Calculated properties

We ran MS2 on zincblende indium(III) nitride and found that its volume per atom is 16 A^3/atom. As measured, InN (P63mc) has a volume of 15.39 Å³/atom (diffraction).
We ran DFT-PBEsol on CsKNiF6 (F-43m) and found that its volume per atom is 17 A^3/atom.
When Ni$_{2}$NBr (P3m1) (under an applied pressure of 10 GPa) is calculated with PET-MAD-S 1.6 (machine-learned potential), the volume per atom is 13 A^3/atom.
When hexagonal mercury(II) oxide (+1.5% uniaxial deformation along [1$\bar{1}$00]) is calculated with MACE-MPA-0+D3(BJ) (machine-learned potential), the volume per atom is 17 A^3/atom. In the lab, unstrained HgO (Imm2) shows a volume of 16.13 Å³/atom (diffraction).
We ran MEAM (force field) on CoMn (P$\bar{3}$m1) and found that its volume per atom is 12 A^3/atom.
We ran PET-OMat-S (machine-learned potential) on Ba$_{2}$ZrPbO$_{6}$ (Fm$\bar{3}$m) (+0.75% (111) biaxial strain) and found that its volume per atom is 16 A^3/atom.
We ran PBE+U on Ba$_{2}$MnNbO$_{6}$ (I4/mmm) and found that its volume per atom is 14 A^3/atom.
We ran MACE-MPA-0+D3(BJ) (machine-learned potential) on Ta$_{3}$SbS$_{10}$ (Pm) (remark: doubtful: it relaxed to a cell whose proportions differ from the given one's by over 8%) and found that its volume per atom is 25 A^3/atom.
When iron diarsenide (Pnnm) is calculated with DFT-PBEsol, the volume per atom is 15 A^3/atom. When it is measured, the volume is 15.23 Å³/atom (diffraction).
When Tl$_{2}$Ga$_{2}$Se$_{3}$Te (P3m1) is calculated with MACE-MPA-0+D3(BJ) (machine-learned potential), the volume per atom is 28 A^3/atom.
When disodium tellurite (Pma2) is calculated with PET-OMAD-S (machine-learned potential), the volume per atom is 16 A^3/atom. When Na2TeO3 (P21/c) is measured, the volume is 14.67 Å³/atom (diffraction).
We ran DFT-PBE on GeZrO$_{3}$ (Amm2) and found that its volume per atom is 15 A^3/atom.